MACE-MPA-0 (machine-learned potential) gives trigonal HfNbN [P3m1] a volume of 14.5 Å³ per atom.
SevenNet-l3i5 (machine-learned potential) predicts that cubic tantalum monocarbide ((001) in-plane biaxial strain of +1%, no out-of-plane cell relaxation) (remark: without LO-TO splitting) has a highest zone-center phonon of 497 cm⁻¹.
DFT-r2SCAN gives hexagonal ordered Mg0.25Zn0.75 [P6_3/mmc] (remark: doubtful: the cell and its end members may not have kept one structure) an energy of mixing from Zn and Mg in the P63/mmc structure of -57.56 meV/atom.
DFT-PBE gives LiZnPS4 [I-4] (remark: doubtful: it includes the strain energy of another functional's geometry) a formation energy of -0.66 eV per atom.
DFT-PBEsol predicts that B2 YIr [Pm-3m] has a density of states within about 0.4 eV of the Fermi level of 0.404 states/eV per atom, an elastic constant C11 of 140.5 GPa, an elastic constant C12 of 146.9 GPa and an elastic constant C44 of 60.69 GPa.
Experimentally, TiS2 (C2/m) has a volume of 39.12 Å³/atom (diffraction). DFT-PBEsol gives tetragonal TiS2 (titanium(IV) sulfide) [I4_1/amd] a volume of 18.9 Å³ per atom.
GFN1-xTB (tight binding) predicts that BN [Fmm2] (at 2 GPa) has a hole mass (harmonic mean over directions) of 1.410 m_e.
DFT-PBE gives rhombohedral TiMoGe [R3m] (remark: doubtful: it includes the strain energy of another functional's geometry) a formation energy of 0.09 eV per atom.
DFT-PBEsol predicts that trigonal AlWCAs [P3m1] has a formation energy of 0.35 eV per atom.
PBE+rVV10L gives 2H-SnS2 [P-3m1] (-2% biaxial strain in the (0001) plane) a volume of 23.1 Å³ per atom.
PET-OMAD-S (machine-learned potential) gives cubic TiAg2In [Fm-3m] (remark: without LO-TO splitting) a highest zone-center phonon of 180 cm⁻¹.
PET-OMAD-S (machine-learned potential) gives CuAu-ordered In0.5Ga0.5P [P-4m2] a bulk modulus of 71 GPa.